Task: estimate the r²SCAN result for the orthorhombic Hf10Ga3Sb3 (1 1 1) surface (space group Fmm2).
Answer: surface energy per unit area 1.7 J/m²

Q: What does r²SCAN give for a B interstitial in inverse spinel magnesium gallate (space group Imma)?
A: The ΔV on adding one B atom is 21.1 Å3 and the Δμ_tot of the cell upon incorporation of a single B atom is 0.00 Bohr magnetons.

Task: estimate the HSE result for cubic hafnium oxysulfide (space group P213).
Answer: formation energy per atom -2.7 eV atom⁻¹

Q: What does HSE give for triclinic Pm15SbSe8O48 (space group P1) (remark: 4f levels left out)?
A: The calculated band-gap energy (incl. SOC) is 3.96 eV.

Task: estimate the r²SCAN+rVV10 result for orthorhombic zirconium ruthenium phosphide (space group Pnma).
Answer: E_surf for the lowest-energy termination of the most easily formed face 2.16 J/m²

Task: estimate the r²SCAN result for tetragonal Mn4Ni15Pd (space group P4/mmm).
Answer: calculated E_gap 0.0 eV

Task: estimate the r²SCAN result for TcAl2 (space group I4/mmm).
Answer: volume per atom 14 Å³/atom

Q: What does r²SCAN+rVV10 give for rhombohedral MnVTe3 (space group R-3)?
A: The ρ_calc is 6.33 g/cm3, the energy above the convex hull of competing phases is 60 meV per atom, the atomization energy per atom is 3.65 eV atom⁻¹ and the density of states at the Fermi level is 0.74 per eV per atom.

Task: estimate the RPBE result for the tetragonal YNi2P2 (1 0 3) surface (space group I4/mmm).
Answer: RPBE molecular adsorption energy of N2 -0.15 eV

Q: What does r²SCAN+U give for trigonal BaCoO2 (space group P3121)?
A: The volume per atom is 17 Å³/atom.
Experiment gives it a volume of 16.62 Å³/atom (diffraction).

Q: What does r²SCAN+rVV10 give for cubic ordered MgTe0.75S0.25 (space group P-43m)?
A: The volume per atom is 30 Å³/atom.

Q: What does HSE give for Pb2Ta2O7 (space group Cmc21)?
A: The calculated Eg^dir is 4.39 eV, the calculated band-gap energy (incl. SOC) is 4.02 eV, the ρ_calc is 9.42 g/cm3 and the energy above the convex hull of competing phases is 39 meV per atom.